DFT results

| Compound | Symmetry | System | Functional | Remark | Computed energy band gap [eV] | experiment |
|---|---|---|---|---|---|---|
| MgCdZnO3 | P3m1 | -2% biaxial strain in the (0001) plane | LDA (VWN) | - | 1.09 | - |
| Cd2MgSe3 | P3m1 | - | PBE | - | 1.08 | - |
| Sc$_2$PCl$_3$ | P4/mmm | +1.5% uniaxial deformation along [110] | PBEsol | - | 0.00 | - |
| Al2Ru | Fm-3m | on the lattice of Al2Cu | r2SCAN+SOC | - | 0.00 | unstrained Al2Ru (Fddd): band gap = 0.3 eV (polycrystal, 95% dense, Arrhenius fit of resistivity above 500 K) |
| Ga$_5$AlP$_3$As$_3$ | Pm | +1.2% isotropic strain within the (010) plane | LDA | - | 0.68 | - |
| hexagonal Mg2Ni | P6222 | -2.4% biaxial strain in the (10-10) plane | r2SCAN | - | 0.00 | - |
| HfPtS$_4$ | P2/m | +2% uniaxial deformation along [100] | HSE06@PBE | - | 1.33 | - |
| TiSSe | - | free-standing 2D crystal, constrained to the SnSSe lattice | HSE06 | - | 1.07 | - |
| Sb4Se2STe3 | Cm | +3% biaxial strain in the (010) plane | PBEsol | - | 0.00 | - |
| rocksalt cadmium monosulfide | - | - | PBEsol+D3(BJ) | - | 0.16 | CdS (hexagonal): band gap = 2.5 eV (direct, bulk) |
| In2Ga2SeTe3 | Fmm2 | +1.8% shear strain between [010] and [100] | PBE | - | 0.00 | - |
| ordered Mg$_{0.5}$Cd$_{0.5}$Te | R3m | constrained to the MgZnTe$_2$ lattice | PBEsol | - | 1.59 | - |
| Ti$_3$Hf$_3$Al$_2$C$_4$ | P$\bar{3}$m1 | - | rev-vdW-DF2 | - | 0.00 | - |
| HfZrCN | R3m | -2.25% isotropic strain within the (0001) plane | LDA | - | 0.00 | - |
| AuInSn3 | Cc | +1% biaxial strain in the (100) plane | PBE | - | 0.00 | - |
| wurtzite indium mononitride | P6$_3$mc | -2.25% isotropic strain within the (0001) plane | PBE0 | - | 1.41 | unstrained InN (P63mc): band gap = 0.7 eV (300 K, direct) |
| NbWSe$_4$ | P$\bar{3}$m1 | - | rev-vdW-DF2 | - | 0.00 | - |
| WMoS4 | - | sheet, -2% uniaxial strain along a shortest lattice vector | HSE06@PBE | - | 2.43 | - |
| SnHfO$_4$ | P$\bar{4}$2$_1$m | constrained to the SnGeO$_4$ lattice | PBEsol | - | 3.87 | - |
| Li$_4$SrSe$_2$I$_2$ | P4/mmm | +1.5% shear, axes [001] and [100] | HSE06@PBE | - | 3.09 | - |
| MnHgSe$_2$ | Cm | +3% [001] uniaxial strain, lateral dimensions fixed | PBE | doubtful: the gap is so narrow that the bands may be crossed or inverted | 0.05 | - |
| BaCuSeF | P4/nmm | - | LDA | - | 1.28 | band gap = 3.0 eV (optical measurement) |
| GeSb2Te4 | - | sheet | PBE | - | 0.38 | - |
| MgCdZn$_2$S$_4$ | P3m1 | +0.75% uniaxial deformation along [11$\bar{2}$0] | PBE0@PBE | - | 3.29 | - |
| Pb$_3$BrI$_5$ | P3m1 | - | LDA (VWN) | - | 1.96 | - |
| ordered W$_{0.75}$Mo$_{0.25}$S$_2$ | P$\bar{6}$m2 | - | rVV10 | - | 0.81 | W0.75Mo0.25S2 (alloy, P63/mmc): optical gap = 1.9 eV (1 layer, reflectance contrast at room temperature) |
| Ga$_2$AlN$_3$ | P3m1 | +1.5% isotropic strain within the (0001) plane | PBE | - | 2.21 | Ga2AlN3 (alloy, P63mc): band gap = 4.09 eV (film, photoluminescence peak) |
| ordered Ge$_{2.5}$Si$_{0.5}$N$_4$ | R$\bar{3}$m | -2% isotropic strain within the (10$\bar{1}$0) plane | HSE06@PBE | - | 3.42 | - |
| Hf$_2$ZrNbN$_4$ | Cmmm | -4.5% uniaxial deformation along [001] | MS2 | - | 0.00 | - |
| CuGaS2 | P3m1 | +2% biaxial strain in the (0001) plane, other dimensions held | PBE | - | 0.00 | unstrained CuGaS2 (I-42d): band gap = 2.33 eV |
| In$_2$NBr | R3m | - | HSE06@PBE | - | 1.35 | - |
| HfTi$_2$VS$_8$ | Pmmm | +2% isotropic strain within the (100) plane | r2SCAN | - | 0.00 | - |